Crystal	Space group	Functional	Result	measured
Li2TaNbO4	Pm	r²SCAN+rVV10	computed min. direct gap 0.55 eV	-
tetragonal Heusler CoRh₂Sb	-	r²SCAN	total magnetic moment per atom 0.57 Bohr magnetons per atom	saturation moment per atom = 0.65 μB (tetragonal D0_22 Heusler, single crystal, 2 K, magnetometry)